CoFe4Pd [Pm]; DFT-PBE; magnetic moment: 2.06 μ_B/atom
HgZnS2 [Cm], +3% uniaxial strain along [010]; MACE-MPA-0+D3(BJ) (machine-learned potential); E(ε) − E(0): 3.227 meV atom⁻¹; σ (uniaxial, tension positive): 1.518 GPa
AuCu3-type ScIn3 [Pm-3m]; PET-OMat-S (machine-learned potential); atomic volume: 23.5 Å³ per atom; vs experiment: volume = 22.18 Å³/atom (diffraction)
L1₁-ordered CuPt, -1% biaxial strain in the (0001) plane; DFT-PBEsol (remark: doubtful); density of states within about 0.2 eV of the Fermi energy: 0.407 states/eV per atom
YTaO4 [P-4m2], at 4.5 GPa; GW (G0W0@PBE); computed Eg (direct): 4.297 eV; vs experiment: YTaO4 (C2/c) at ambient pressure: band gap = 5.0 eV (transmittance)
rhombohedral lithium niobate [R3c], +1.5% biaxial strain in the (0001) plane, other dimensions held; DFT-HSE06; computed Eg (direct): 4.897 eV; vs experiment: unstrained LiNbO3 (R3c): smallest direct gap = 3.8 eV (single crystal, optical absorption)
BaAl2HfO6 [R32]; DFT (LDA); atomic volume: 10.4 Å³ per atom
cubic perovskite barium zirconate; GW (G0W0@PBE); computed Eg (direct): 4.897 eV; vs experiment: smallest direct gap = 5.3 eV (cubic perovskite, Gamma-Gamma)
Ca4O8PbSn [P2/m], -3% biaxial strain in the (100) plane; DFT-r2SCAN; avg. in-plane stress (+ = tension): -8.445 GPa
pyrochlore gadolinium titanate; PBE+U; highest spin moment of any atom: 6.840 μB; vs experiment: ordered moment = 1.9 μB (pyrochlore, for Gd, 0.25 K, less ordered Gd sublattice (1/4 of sites), 4-k model, neutron diffraction)
Al4AsSb3 [R3m]; DFT-PBEsol; me*: 0.10 mₑ
La2Lu2O9Y2 [P3m1], -2.4% uniaxial strain along [0001]; DFT-r2SCAN; a-axis lattice constant: 3.750 Å; lattice constant c: 17.29 Å; density: 7.487 g/cm3; mean nearest-neighbour distance: 2.296 Å; shortest center-to-vertex distance in the La coordination polyhedron: 2.280 Å; longest La–neighbour distance in the first coordination sphere: 2.686 Å
WS2 (tungsten disulfide), free-standing 2D crystal; DFT-HSE06; computed energy gap: 0.00 eV
GaSn [Imm2], -1% biaxial strain in the (001) plane; DFT-PBE; density of states within about 0.2 eV of the Fermi energy: 0.486 states/eV per atom; E(ε) − E(0): 1.323 meV atom⁻¹; avg. in-plane stress (+ = tension): -1.013 GPa
CHf4P5Zr2 [Cm]; DFT-r2SCAN; E_f: -1.34 eV/atom
As8Te9 [R-3m]; DFT (LDA); atomic volume: 26.0 Å³ per atom
AlB2-type YB2 [P6/mmm], +2% biaxial strain in the (0001) plane, other dimensions held; PET-MAD-S 1.6 (machine-learned potential); E(ε) − E(0): 10.87 meV atom⁻¹; avg. in-plane stress (+ = tension): 6.916 GPa
Li3Pb [Fm-3m]; DFT-PBEsol; B0: 27 GPa
N8SiZr5 [R-3m]; DFT-PBEsol (remark: doubtful); directional harmonic mean hole mass ⟨1/mh*⟩⁻¹: 0.601 mₑ
GeSi [Pm]; DFT-PBEsol; lowest zone-center optical phonon frequency (negative if imaginary): 62.53 1/cm
AgKO [I4/mmm], +3% shear strain between [110] and [001]; DFT-PBEsol; E(ε) − E(0): 0.537 meV atom⁻¹; shearing stress: 0.263 GPa
AlInO3 [Cc]; HSE06@PBE; computed energy gap: 3.84 eV
K2O7Zn6 [P42/mnm], +0.75% biaxial strain in the (100) plane; DFT-r2SCAN (remark: doubtful); directional harmonic mean hole mass ⟨1/mh*⟩⁻¹: 1.439 mₑ
SrH2 (strontium hydride) [Pnma], on the lattice of BaH2; DFT-PBEsol; mean nearest-neighbour distance: 2.573 Å; mean distance between the strontium site and the 9 closest atoms: 2.739 Å
BaCd2P2 [P-3m1]; WC; computed energy gap: 0.52 eV; vs experiment: band gap = 1.51 eV (extrapolated with Varshni's formula, for 0 K, by photoluminescence)
ReSTe [R3m]; PBE+D3(BJ); E_f: -0.12 eV/atom
NbRu4TaTi2 [P4/mmm], +1% biaxial strain in the (001) plane; DFT-PBEsol; E(ε) − E(0): 3.037 meV atom⁻¹; avg. in-plane stress (+ = tension): 2.981 GPa
Ag3Ni [Pm-3m]; EAM (force field); atomic volume: 15.9 Å³ per atom
CdPbSSe [P4/mmm]; RPBE; density of states within about 0.2 eV of the Fermi energy: 0.131 states/eV per atom
Hf3Mg2O8 [P63mc]; SevenNet-l3i5 (machine-learned potential); B0: 126 GPa
TaW [Cmmm], -1.2% biaxial strain in the (001) plane; EAM (force field); E(ε) − E(0): 6.617 meV atom⁻¹; avg. in-plane stress (+ = tension): -5.392 GPa
3R graphite (carbon), +0.75% biaxial strain in the (0001) plane; rev-vdW-DF2; lowest zone-center optical phonon frequency (negative if imaginary): 855.2 1/cm